Computed values

crystal; space group; case; method; result; lab value
Br4ClCsSr2; I4/mcm; -; r2SCAN+rVV10; calculated direct gap Eg^dir 5.24 eV; -
cubic spinel CdIn2O4; -; spin-paired calculation; DFT-r2SCAN; calculated direct gap Eg^dir 1.64 eV; -
ordered CrTa0.5Nb0.5O4; Imm2; -; DFT-HSE06; calculated direct gap Eg^dir 3.63 eV; -
natisite-type GeLi2O5Ti; -; -; DFT-HSE06; "calculated direct gap Eg^dir 5.90 eV; mass density 3.68 g/cc; E_compound − E_competing phases -1 meV/atom"; -
In2S5Zn2; P6_3mc; -; DFT-HSE06; calculated direct gap Eg^dir 0.86 eV; band gap = 2.61 eV (powder, diffuse reflectance)
SrY2Al2O7; I4/mmm; -; DFT-HSE06; calculated direct gap Eg^dir 5.91 eV; -
ordered Cd0.25Zn0.75S; P-43m; -; HSEsol; "calculated direct gap Eg^dir 2.87 eV; mass density 4.42 g/cc; E_compound − E_competing phases 16 meV/atom"; Cd0.25Zn0.75S (alloy, P63mc): band gap = 3.2 eV (film, optical absorption)
Cu2F6Ni; P2_1/c; -; r2SCANh; "calculated direct gap Eg^dir 3.00 eV; mass density 4.96 g/cc"; -